First-principles data

Crystal & Space group & Case & Theory & Result & lab value \\
\hline
Ga2PAs & P3m1 & - & PBEsol & density 4.775 g/cm³; mean distance to the nearest neighbour 2.382 Å; lattice constant a 3.909 Å; lattice constant c 6.448 Å; mean distance from the Ga site to its 4 nearest neighbours 2.402 Å & - \\
MgSnO3 & R-3 & same cell size and shape as MgTiO3 & PBEsol & mean distance to the nearest neighbour 1.969 Å; mean distance from the Sn site to its 6 nearest neighbours 2.042 Å & - \\
3R-AgInO2 & - & (0001)-plane biaxial strain: -1% & PBEsol & volume 14 Å³/atom & unstrained AgInO2 (R-3m): volume = 14.63 Å³/atom (diffraction) \\
B1 CaS & - & at a pressure of 3 GPa & PBE & elastic constant C44 34.04 GPa; Poisson's ratio (Hill average) 0.239; longitudinal speed of sound in a polycrystal 6.873 km/s; transverse speed of sound in a polycrystal 4.025 km/s; elastic Debye temperature 472.8 K & - \\